NbOBrI2 in C2/m, at 4 GPa
functional: r2SCAN+D3(BJ)
volume: 25.8 Å³ per atom

Cu2Se3 in Cmcm, #63, (010) biaxial strain, ε = +0.8%
functional: r2SCAN+rVV10
density of states within about 0.2 eV of the Fermi level: 0.481 states/eV per atom
energy relative to the unstrained cell: 0.514 meV/atom
mean in-plane stress, positive in tension: 0.581 GPa

montroydite (mercury monoxide), uniaxially strained by -0.8% along [010]
functional: HSE06+D3(BJ)
theoretical band gap: 2.19 eV
experiment: unstrained HgO (Pnma): band gap 2.2 eV (at an unstated temperature)

MoFe2 in P63/mmc, #194, (11-20) biaxial strain, ε = +1.5%
functional: vdW-DF2
remark: doubtful
magnetic moment: 0.41 μB per atom